First-principles data

TASK run on tetragonal Ba2 Bi1 Nb1 O6 (I4/m) finished: calculated minimum direct band gap = 3.046 eV; vs experiment: Ba2 Bi1 Nb1 O6 (double perovskite, R-3): smallest direct gap 3.24 eV (film, UV-vis transmission and reflection)
LDA (VWN) run on orthorhombic Al1 Ge1 Hf1 (Cmcm), +1.5% biaxial strain in (001), no Poisson relaxation finished: N(E) within ~0.2 eV of EF = 0.433 states/eV per atom
r2SCAN run on Ti6CoPt (I4/mmm), +2% biaxial strain in the (001) plane finished: elastic strain energy = 7.806 meV/atom, mean in-plane normal stress in the tension-positive convention = 3.997 GPa
r2SCAN run on tetragonal Cd1 Se4 Ti1 Zn1 (I-4) finished: formation energy = -0.89 eV/atom
PBEsol run on cubic Al1 Fe1 Ru1 Zr1 (F-43m) (remark: without LO-TO splitting) finished: maximum zone-center phonon frequency (no LO-TO splitting) = 306 1/cm
HSE06 run on triclinic As1 Ba1 P2 (P-1) finished: calculated minimum direct band gap = 1.475 eV, G_VRH = 24.12 GPa, VRH Young's modulus = 60.78 GPa, Poisson's ratio (Hill) = 0.260, longitudinal sound velocity vl (polycrystalline) = 4.103 km s⁻¹, aggregate shear-wave velocity VS = 2.337 km s⁻¹
PBEsol run on CuCo2CrO4 (C2/m), +0.8% biaxial strain in the (001) plane finished: N(E) within ~0.2 eV of EF = 0.251 states/eV per atom, spin polarization near the Fermi level = 12.64 %, maximum spin magnetic moment on a single atom = 3.310 Bohr magnetons, elastic strain energy = 1.296 meV/atom, mean in-plane normal stress in the tension-positive convention = 2.786 GPa
TASK run on cubic CH4 (I-43m) (remark: doubtful) finished: direction-averaged hole mass mh (harmonic mean) = 2.439 m_e
HSE06 run on hexagonal Ge2 In1 La6 (P-62m) finished: V/N = 31.1 Å3/atom
PET-OMat-S (machine-learned potential) run on tetragonal Cu2 Pt1 Sc2 (I4/mmm), -2.4% strain along [110], no Poisson relaxation finished: elastic strain energy = 6.513 meV/atom, uniaxial normal stress (compression negative) = -5.451 GPa
r2SCAN+SOC run on trigonal Ag1 Lu1 Mo2 O8 (P-3m1), at 15 gigapascals finished: direction-averaged hole mass mh (harmonic mean) = 3.163 m_e
vdW-DF-cx run on orthorhombic Co3 Ga1 Ru2 (Cmmm) (remark: doubtful: it includes the strain energy of another functional's geometry) finished: formation energy = 0.08 eV/atom